Crystal & Symmetry & System & Functional & Volume [Å^3/atom] & lab value \\
\hline
CdHg4Se3STe & C2221, no. 20 & -2% biaxial strain parallel to (010) & Stillinger-Weber (force field) & 27.9 & - \\
LaNb2Al4 & I4/mmm, no. 139 & - & MACE-MPA-0 (machine-learned potential) & 19.4 & - \\
Co3Pt2PdNi2 & Pmmm, no. 47 & uniaxial strain ε = +2.4% along [001] & r2SCAN meta-GGA & 12.7 & - \\
Ba5Sb2OS & P4/mmm, no. 123 & - & r2SCAN meta-GGA & 36.7 & - \\
CdGd3O & R-3m, no. 166 & - & HSE06 hybrid DFT & 22.9 & - \\
Na2Ba2UO2S4 & P-1, no. 2 & uniaxial strain ε = +2.4% along [001] & r2SCAN meta-GGA & 23.6 & unstrained Na2Ba2UO2S4 (P-1): volume 22.92 Å³/atom (100 K, diffraction) \\
B1 MgTe & - & - & TPSS & 26.5 & MgTe (P63mc): volume 32.42 Å³/atom (diffraction) \\
C3Ge3Si2 & R3m, no. 160 & - & DFT (PBEsol) & 14.5 & - \\
YB6 & Pm-3m & - & rVV10 & 9.8 & - \\
γ-Ge3N4 & - & -0.8% biaxial strain parallel to (110) & DFT (PBEsol) & 9.8 & - \\
Sc4P3S & Cmmm, no. 65 & +0.8% biaxial strain parallel to (100) & vdW-DF-C09 & 18.2 & - \\
C4H12Br4CuN2 & C2/c, no. 15 & external pressure of 9 GPa & r²SCAN+D4 & 9.3 & - \\
Zr3Ru2Cu & Cmmm, no. 65 & - & r2SCAN meta-GGA & 17.3 & - \\
MgPt4Ga3 & R-3m & at 8 GPa & SevenNet-0 (machine-learned potential) & 14.9 & - \\
CaZnIn & C2/m & - & DFT (PBEsol) & 23.1 & - \\
C4H6O2S2 & P-1, no. 2 & external pressure of 6 GPa & r²SCAN+rVV10 & 8.4 & C4H6O2S2 (P-1) at ambient pressure: volume 10.92 Å³/atom (153 K, diffraction) \\